{"formula": "Zr3Ti5N8", "sg": "R-3m", "case": "substitutional C on the N site (site 3 of 4), x_C = 4.17%", "xc": "DFT-r2SCAN", "unit-cell parameter a [Å]": 3.098, "lattice parameter c [Å]": 60.58, "average nearest-neighbor distance at the 6-coordinate dopant site [Å]": 2.115, "relative change in volume per atom [%]": 0.337}
{"formula": "Mn6Co5Ni", "sg": "Immm", "xc": "DFT-r2SCAN", "unit-cell parameter a [Å]": 4.037, "length of lattice vector b [Å]": 5.710, "lattice parameter c [Å]": 12.10, "density [g cm⁻³]": 8.129, "⟨dNN⟩ [Å]": 2.464, "separation of the closest pair of atoms [Å]": 2.458}
{"formula": "CdZn2Te3", "sg": "P3m1", "case": "substitutional Br on the Te site (site 1 of 6), sublattice concentration 1/18", "xc": "DFT-r2SCAN", "unit-cell parameter a [Å]": 4.442, "lattice parameter c [Å]": 21.77, "average nearest-neighbor distance at the 4-coordinate dopant site [Å]": 2.796, "relative change in volume per atom [%]": 0.948}
{"formula": "HgAl2Se2", "sg": "C2/m", "xc": "DFT-PBEsol", "unit-cell parameter a [Å]": 6.424, "length of lattice vector b [Å]": 3.710, "lattice parameter c [Å]": 11.39, "density [g cm⁻³]": 5.136, "⟨dNN⟩ [Å]": 2.700, "mean nearest-neighbour (NN) distance of aluminum for a coordination number of 4 [Å]": 2.478}
{"formula": "Ca2Zn3Al", "sg": "Cm", "xc": "DFT-r2SCAN", "unit-cell parameter a [Å]": 10.52, "length of lattice vector b [Å]": 4.490, "lattice parameter c [Å]": 7.335, "density [g cm⁻³]": 3.971, "⟨dNN⟩ [Å]": 2.769, "cell angle beta (conventional cell) [deg]": 132.9}
{"formula": "Ti3ZnC2", "sg": "P63/mmc", "xc": "DFT-r2SCAN", "unit-cell parameter a [Å]": 3.064, "lattice parameter c [Å]": 18.53, "measured": "a = 3.094, c = 18.721 Å (powder XRD)"}
{"formula": "Ba3Ag8", "sg": "Immm", "case": "substitutional Pd on the Ag site (site 3 of 4), x_Pd = 12.5%", "xc": "DFT-r2SCAN", "unit-cell parameter a [Å]": 4.503, "length of lattice vector b [Å]": 4.721, "lattice parameter c [Å]": 28.09, "average nearest-neighbor distance at the 3-coordinate dopant site [Å]": 2.701, "relative change in volume per atom [%]": -2.197}
{"formula": "2H-AgAlO2", "case": "substitutional Se on the Ag site, sublattice concentration 1/8", "xc": "DFT-r2SCAN", "unit-cell parameter a [Å]": 2.875, "lattice parameter c [Å]": 12.30, "average nearest-neighbor distance at the 2-coordinate dopant site [Å]": 2.098, "relative change in volume per atom [%]": 0.044}
{"formula": "ilmenite-type ZnTiO3", "sg": "R-3", "case": "Mo substituting for Ti, 1 in 8", "xc": "DFT-r2SCAN", "unit-cell parameter a [Å]": 5.087, "lattice parameter c [Å]": 13.90, "average nearest-neighbor distance at the 6-coordinate dopant site [Å]": 2.028, "relative change in volume per atom [%]": 0.849}
{"formula": "BaCaZnIn", "sg": "F-43m", "case": "Na substituting for Ca, 1 in 8", "xc": "DFT-r2SCAN", "unit-cell parameter a [Å]": 7.982, "average nearest-neighbor distance at the 8-coordinate dopant site [Å]": 3.511, "relative change in volume per atom [%]": -0.013}
{"formula": "LaFeSi3", "sg": "I4mm", "xc": "DFT-r2SCAN", "unit-cell parameter a [Å]": 4.166, "lattice parameter c [Å]": 9.766, "density [g cm⁻³]": 5.465, "⟨dNN⟩ [Å]": 2.421, "separation of the closest pair of atoms [Å]": 2.251}
{"formula": "ZrWMo2S8", "sg": "P-6m2", "xc": "r2SCAN+rVV10", "unit-cell parameter a [Å]": 3.265, "lattice parameter c [Å]": 24.81}
{"formula": "Lu2Pt", "sg": "Pnma", "xc": "DFT-r2SCAN", "unit-cell parameter a [Å]": 6.961, "length of lattice vector b [Å]": 4.654, "lattice parameter c [Å]": 8.554, "density [g cm⁻³]": 13.06, "⟨dNN⟩ [Å]": 2.787, "separation of the closest pair of atoms [Å]": 2.777}
{"formula": "SnGeSi14", "sg": "P1", "xc": "DFT-PBEsol", "unit-cell parameter a [Å]": 3.893, "length of lattice vector b [Å]": 3.896, "lattice parameter c [Å]": 25.62}
{"formula": "SrCaGaSi", "sg": "Amm2", "xc": "DFT-r2SCAN", "unit-cell parameter a [Å]": 4.155, "length of lattice vector b [Å]": 4.572, "lattice parameter c [Å]": 11.50}
{"formula": "In2Al2As3Sb", "sg": "Pmm2", "case": "substitutional Te on the As site (site 3 of 3), sublattice concentration 1/12", "xc": "DFT-r2SCAN", "unit-cell parameter a [Å]": 4.234, "length of lattice vector b [Å]": 4.313, "lattice parameter c [Å]": 12.12, "average nearest-neighbor distance at the 4-coordinate dopant site [Å]": 2.824, "relative change in volume per atom [%]": 2.256}